Compound & Symmetry & Case & Theory & Remark & Result & lab value \\
\hline
SrTiSi2 & Pmc21, orthorhombic & - & PBE & without LO-TO splitting & highest optical phonon frequency at Γ 394 cm-1 & - \\
SnGeSb2Te5 & R3m, rhombohedral & - & r²SCAN+rVV10 & doubtful: it includes the strain energy of another functional's geometry & formation energy from the elements -0.13 eV atom⁻¹ & - \\
LaYHf2O7 & Imma, orthorhombic & +0.5% biaxial strain parallel to (100) & PBEsol & - & m_e* 0.66 m_0 & - \\
sodium metaniobate & R3m, rhombohedral & +2.25% shear deformation between [1-100] and [11-20] & PBEsol & doubtful & hole conductivity effective mass (directional harmonic mean) 1.613 m_0 & - \\
Cd5S3Te2 & I-4m2 & - & PBE & - & m_e* 0.07 m_0 & - \\
In2BAlN4 & I-4, tetragonal & - & PBEsol+D3 & - & mean atomic volume 11.1 Å³/atom & - \\
ordered Ge0.5Sn0.5N & R-3m, rhombohedral & - & LDA & - & formation energy from the elements 0.32 eV atom⁻¹ & - \\
PtCd2 & Fm-3m & - & PBEsol & - & DOS within ~0.2 eV of E_F 0.309 states/eV per atom; mean Fermi velocity ⟨v_F⟩ 10.52 10⁵ m/s; isotropic shear modulus μ (Hill approximation) 15.70 GPa; VRH Young's modulus 44.72 GPa; C11 118.8 GPa; C12 88.05 GPa & - \\
bcc elemental bismuth & - & - & PBEsol & - & mean atomic volume 30.2 Å³/atom & Bi (R-3m): volume = 35.07 Å³/atom (78 K, diffraction) \\
W3GaC & Pm-3m, cubic & - & SevenNet-l3i5 (machine-learned potential) & without LO-TO splitting & highest optical phonon frequency at Γ 505 cm-1 & - \\
Hf2TiCN2 & Imm2 & - & PET-OMAD-S (machine-learned potential) & - & mean atomic volume 11.0 Å³/atom & - \\
LiCl & P63mc & +0.8% uniaxial strain along [0001] & PBE & - & a 3.913 Å; unit-cell parameter c 6.327 Å; ρ_calc 1.678 g/cm³; mean nearest-neighbour distance 2.386 Å; d_min(Li–first shell) 2.386 Å; largest Li–ligand distance in the first coordination shell 2.397 Å & LiCl (P63mc): a = 3.852, c = 6.118 Å (film, 223 K, powder X-ray diffraction); unstrained LiCl (rock-salt, Fm-3m): density = 2.07 g/cm³ \\
SiCl3 & C2/m, monoclinic & - & rev-vdW-DF2 & without LO-TO splitting & highest optical phonon frequency at Γ 597 cm-1 & - \\
gallium monotelluride & - & two-dimensional (2D) nanosheet & GLLB-SC & - & hole conductivity effective mass (directional harmonic mean) 0.368 m_0 & - \\
BAlAsSb & R3m, rhombohedral & - & LDA & without LO-TO splitting & highest optical phonon frequency at Γ 562 cm-1 & - \\
FePtNi2 & P-6m2, hexagonal & uniaxial strain ε = -1.2% along [1-100] & PBE & - & mean atomic volume 12.5 Å³/atom & - \\